Computed values

Q: What does r2SCAN give for C15 HfNi2?
A: The Poisson's ratio (Voigt–Reuss–Hill average) is 0.291, the longitudinal sound speed in the polycrystalline material is 5.133 km s⁻¹, the S-wave velocity of the polycrystalline material is 2.786 km s⁻¹ and the Debye temperature (elastic) is 388.9 K.

Q: What does PBEsol give for TiNi4Al5 (space group P4/mmm)?
A: The average DOS within approximately ±0.2 eV of the Fermi level is 0.502 states/eV per atom.

Q: What does r2SCAN+D3(BJ) give for Ga2Al2NAs3 (space group P-4m2) (+0.75% (001) biaxial strain)?
A: The calculated E_g^dir is 0.899 eV.

Q: What does HLE17 give for Ag2Bi2ZrO4Se2 (space group I4/mmm)?
A: The m_e* is 0.32 m_0.

Q: What does PET-OMAD-S (machine-learned potential) give for Ta6WMo (space group I4/mmm) (-0.5% (110) biaxial strain)?
A: The strain energy per atom is 0.559 meV/atom and the half-trace of the in-plane stress tensor (compression negative) is -1.041 GPa.

Task: estimate the revM11 result for SnTeS4 (space group P-1) (+1% (100) biaxial strain).
Answer: calculated E_g^dir 6.097 eV

Task: estimate the SG4 result for SrSn3Ti4O12 (space group Amm2) (remark: doubtful).
Answer: harmonic average of the effective mass of holes over crystal directions 0.825 m_0

Task: estimate the r2SCAN result for ZrTa6C7 (space group C2/m).
Answer: a 13.86 Å, unit-cell parameter b 3.179 Å, c 7.796 Å, volumetric mass density 13.14 g cm⁻³, average distance from each atom to its closest neighbor 2.227 Å and β angle of the conventional unit cell 112.0 °

Task: estimate the HSE06 result for MoNi3 (space group P63/mmc).
Answer: S-wave velocity of the polycrystalline material 3.120 km s⁻¹ and Debye temperature (elastic) 461.7 K

Q: What does HSE12s give for Co3Pt5 (space group P4/mmm)?
A: The calculated bandgap energy is 0.00 eV.

Task: estimate the r2SCAN result for CrFePt2 (space group Pmm2) (remark: not the ground state).
Answer: calculated bandgap energy 0.00 eV

Task: estimate the HSE06 result for Sb2SO6 (space group Ccce).
Answer: volumetric mass density 5.499 g cm⁻³, average distance from each atom to its closest neighbor 1.797 Å, a 5.609 Å, unit-cell parameter b 14.18 Å, c 5.646 Å and average nearest-neighbor distance at the 4-coordinate S site 1.469 Å
In experiments on Sb2SO6 (phase not stated), the density is 4.9 g/cm³.

Task: estimate the HSE06 result for Be2Zn2STe3 (space group R3m).
Answer: formation energy -0.63 eV/atom

Task: estimate the RPA@PBEsol result for NiCuAl2 (space group P4/mmm) (remark: doubtful: it includes the strain energy of another functional's geometry).
Answer: formation energy -0.43 eV/atom

Q: What does PBEsol give for Ca5Pt2Sn (space group I4/mcm) (fixed Sr5Pt2Sn cell)?
A: The C33 is 31.60 GPa, the C44 is 13.90 GPa, the Poisson's ratio (Voigt–Reuss–Hill average) is 0.217, the longitudinal sound speed in the polycrystalline material is 2.815 km s⁻¹, the S-wave velocity of the polycrystalline material is 1.693 km s⁻¹ and the Debye temperature (elastic) is 176.6 K.

Task: estimate the GW (G0W0@HSE06) result for LaYAl2O6 (space group P4/mmm).
Answer: calculated E_g^dir 5.718 eV

Task: estimate the r2SCAN result for TiZrNiSi3 (space group Amm2).
Answer: formation energy -0.48 eV/atom

Q: What does r2SCAN give for RuCu6Pd2 (space group Immm) (remark: doubtful)?
A: The formation energy is 0.05 eV/atom.

Task: estimate the SevenNet-l3i5 (machine-learned potential) result for Ba2ZnF6 (space group I4/mmm).
Answer: average volume per atom 16.0 Å³ per atom

Q: What does PBEsol give for Zr2MnZn (space group P4/mmm) (at p = 5 GPa)?
A: The average DOS within approximately ±0.2 eV of the Fermi level is 0.759 states/eV per atom and the average v_F is 3.507 10⁵ m/s.

Task: estimate the PBEsol result for MoPt2 (space group Immm).
Answer: average volume per atom 14.9 Å³ per atom
Measurements on it find a volume of 15.06 Å³/atom (diffraction).

Task: estimate the BEEF-vdW result for BaPtNiAl5 (space group Imm2).
Answer: formation energy -0.60 eV/atom

Task: estimate the PET-OMat-S (machine-learned potential) result for CoAl2SO8 (space group Cmmm) (+0.8% (001) biaxial strain).
Answer: strain energy per atom 1.192 meV/atom and half-trace of the in-plane stress tensor (compression negative) 2.754 GPa

Q: What does PBEsol give for SrBrCl (space group Cmmm)?
A: The average volume per atom is 35.3 Å³ per atom.

Task: estimate the r2SCAN-L result for Ba4Pt (space group Pm-3m) (-0.75% biaxial strain in the (001) plane).
Answer: average DOS within approximately ±0.2 eV of the Fermi level 0.785 states/eV per atom

Task: estimate the SevenNet-0 (machine-learned potential) result for Cr3WTi2C6 (space group C2/m).
Answer: lowest ω_opt(Γ) (< 0 if imaginary) -69.92 cm^-1

Q: What does HSE06 give for AgGaTe2 (space group I-42d) (-1% uniaxial strain along [110])?
A: The mean strain normal to the load axis is 0.317 %.

Task: estimate the r2SCAN result for MnCo3Ge2O8 (space group Imma).
Answer: largest local spin magnetic moment μ_spin 4.500 μB

Q: What does TASK give for BaYLiTe3 (space group Cmcm)?
A: The m_e* is 0.44 m_0.

Task: estimate the PBEsol result for hexagonal zirconium monoxide.
Answer: average DOS within approximately ±0.2 eV of the Fermi level 0.053 states/eV per atom

Task: estimate the HSE06 result for KMnBiCl6 (space group P312) (spins alternating (10-11) planes).
Answer: largest local spin magnetic moment μ_spin 4.577 μB

Q: What does rVV10 give for C8H12S4 (space group P-1) (at p = 1.5 GPa)?
A: The calculated E_g^dir is 1.292 eV.